| formula | space group | case | method | remark | top zone-centre optical mode [cm^-1] | experiment |
|---|---|---|---|---|---|---|
| Pt3Al | Pm-3m | -2.25% uniaxial deformation along [111], cell otherwise fixed | r2SCAN | without LO-TO splitting | 237 | - |
| NiNb | P21/m | - | PBEsol | without LO-TO splitting | 253 | - |
| Nb2MoRu | P4/mmm | - | LDA | without LO-TO splitting | 256 | - |
| Zn2AlNO2 | Cmc21 | - | r2SCAN | without LO-TO splitting | 783 | - |
| Na2S (sodium monosulfide) | P42/mnm | - | PBEsol | without LO-TO splitting | 253 | - |
| Zr2ZnN | R-3m | - | PET-MAD-S 1.6 (machine-learned potential) | without LO-TO splitting | 507 | - |
| HfPdCuGa | F-43m | - | vdW-DF2 | without LO-TO splitting | 135 | - |
| WMo8 | I4/mmm | (100) in-plane biaxial strain of +3.6%, no out-of-plane cell relaxation | PBEsol | without LO-TO splitting | 239 | - |
| Pt4Pd3Si | I4/mmm | +2.25% [110]/[001] shear strain | r2SCAN | without LO-TO splitting | 252 | - |
| Ti3MoAl2C2 | P3m1 | - | PET-OMat-S (machine-learned potential) | without LO-TO splitting | 657 | - |
| ordered Sn0.5Si0.5Se2 | I-4 | - | rev-vdW-DF2 | without LO-TO splitting | 408 | - |
| hexagonal Pd2Ge | - | - | r2SCAN | without LO-TO splitting | 237 | - |
| Ca2MgAsSb | Cmc21 | P = 6 GPa | r2SCAN | without LO-TO splitting | 324 | - |
| Ba3HfZr2O9 | P-3m1 | - | PBEsol | without LO-TO splitting | 786 | - |
| AgNi2Ga | P4/mmm | - | HISS | without LO-TO splitting | 261 | - |
| Sc2GeSe | R-3m | - | LDA | without LO-TO splitting | 269 | - |
| Cu2In | Cmcm | P = 8 GPa | HSE06 | without LO-TO splitting | 222 | - |
| Hf2PdSb3 | P-4m2 | - | PBEsol | without LO-TO splitting | 181 | - |
| YRu2GeSi | I4mm | biaxially strained by +2% in the (001) plane | r2SCAN | without LO-TO splitting | 377 | - |
| HfZr2S4Se2 | P-3m1 | - | optB88-vdW | without LO-TO splitting | 329 | - |
| MgCd2HgTe4 | P-42m | P = 2 GPa | HISS | without LO-TO splitting | 269 | - |
| CaTiF6 (calcium fluorotitanate) | Fm-3m | - | r2SCAN | without LO-TO splitting | 655 | - |
| BaPdSiGe2 | I4mm | (100) in-plane biaxial strain of +3%, no out-of-plane cell relaxation | HSE06 | without LO-TO splitting | 240 | - |
| A-lanthanum sesquioxide | - | uniaxial strain ∥ [11-20]: +1.5% | PBEsol | without LO-TO splitting | 438 | unstrained La2O3 (P-3m1): highest zone-centre phonon = 408 cm⁻¹ (single crystal, Raman spectroscopy) |
| Ta6VCr2Co3 | Immm | - | r2SCAN | doubtful; without LO-TO splitting | 283 | - |
| Ti2HfSn | Cmcm | - | PET-OMat-S (machine-learned potential) | without LO-TO splitting | 256 | - |
| BaCaZnSb2 | Cmc21 | - | PET-OMat-S (machine-learned potential) | without LO-TO splitting | 214 | - |
| LiVI3 | P63/mmc | - | MACE-MPA-0 (machine-learned potential) | not the ground state; without LO-TO splitting | 231 | - |
| rock-salt magnesium monoxide | - | +3% [001]/[110] shear strain | r2SCAN | without LO-TO splitting | 399 | unstrained MgO (rocksalt, Fm-3m): highest zone-centre phonon = 396.5 cm⁻¹ (single crystal, 295 K, infrared reflectance) |
| Na2ZnSnCl6 | R3 | - | r2SCAN | without LO-TO splitting | 264 | - |
| Na2RbPS4 | I-42m | - | SOGGA | without LO-TO splitting | 537 | - |
| Ca2SCl2 | P-3m1 | - | rev-vdW-DF2 | without LO-TO splitting | 289 | - |